Computed values

With r²SCAN+rVV10, we obtain for orthorhombic PrAsTe (space group Pnma, no. 62) a principal EFG component V_zz at the As site of -28.4 ×10²¹ V/m², an EFG asymmetry (As) of 0.39, an As quadrupolar coupling constant C_Q (absolute value) of 213 MHz, a highest pure quadrupole resonance frequency of arsenic of 109 MHz, a principal EFG component V_zz at the Te site of 5.49 ×10²¹ V/m² and an EFG asymmetry (Te) of 0.18.

With r²SCAN+rVV10 shifted to the HSE06 gap, we obtain for orthorhombic BaPu2Se4 (space group Cmcm, no. 63) a refractive index n along [100] at λ = 589 nm of 3.17, a RI at 589 nm (along b) of 2.87 and an index of refraction for c-polarized light (589 nm) of 2.76.

Calculations on monoclinic Rb2K4Zn2O5 (space group C2/m, no. 12) with r2SCAN yield a NN Zn–O separation of 1.86 angstrom, a NN K–O separation of 2.58 angstrom and a NN Rb–O separation of 2.97 angstrom.

Calculations on orthorhombic NiSbS (nickel antimony sulfide) (space group Pmn2_1, no. 31) with r2SCAN yield a ρλ figure of merit along the worst transport axis of 24.7 ×10⁻¹⁶ Ω m² and a spin polarization of the current of 18 %.

Calculations on cubic antiperovskite Ca3GeO (space group Pm-3m) with GW (G0W0 from HSE06) yield a calculated min. direct gap of 0.90 eV, a quasiparticle renormalization factor Z at the VBM of 0.74, a renormalisation factor Z at the conduction-band minimum of 0.74, a calculated fundamental gap including spin–orbit effects of 0.84 eV and a calculated smallest direct gap including spin–orbit coupling (SOC) of 0.84 eV. As measured, Ca3GeO (Imma) has an optical gap of 0.8 eV (from a Tauc plot for a direct gap, at room temperature, by diffuse reflectance, on a pressed powder).

Calculations on triclinic K2CaCr2O8·2H2O (space group P-1, no. 2) with r2SCAN yield an electron effective mass m* of 7.00 m₀.

Calculations on La2RuIr3Si4 (space group P-4m2) with r2SCAN yield an average Bader charge of La of 1.59 e, an average Bader charge of Ru of -0.86 e, an average Bader charge of Ir of -1.54 e and an average Bader charge of Si of 0.57 e.

Calculations on trigonal Th2PuSe3 (space group P-3m1, no. 164) with r²SCAN+rVV10 yield a Fermi-level DOS including spin-orbit effects of 0.83 per eV per atom.

Calculations on tetragonal Fr2USe4 (space group I4/mmm, no. 139) with r²SCAN+rVV10 yield a NN U–Se separation of 2.60 angstrom and a NN Fr–Se separation of 3.73 angstrom.

With r2SCAN, we obtain for double perovskite La2MgGeO6 a DOS effective mass m_d* of the conduction band of 3.1 m₀, an effective density of states in the conduction band at room temperature of 1.4e+20 per cm³, an energy separation to the next conduction band of 0.00 eV, a m_h* of 1.9 m₀, a hole DOS effective mass of 10 m₀ and a VB effective density of states at room temperature of 8.5e+20 per cm³.

With r2SCAN, we obtain for rhombohedral SrNi2Zn (space group R-3m, no. 166) an intraband plasma frequency of 4.70 eV, an rms band velocity at the Fermi level of 5.69 ×10⁵ m/s, a bulk resistivity × electron mean free path of 13.2 ×10⁻¹⁶ Ω m², a ħω_p,min of 2.79 eV, a largest principal plasma frequency of 5.40 eV and a ρ_0λ along the best axis of 10.3 ×10⁻¹⁶ Ω m².

Calculations on triclinic C18H14BrN (space group P1, no. 1) with r²SCAN+rVV10 yield a NN C–H separation of 1.08 angstrom, a NN C–N separation of 1.16 angstrom, a d_NN(C–C) of 1.34 angstrom and a NN C–Br separation of 1.90 angstrom.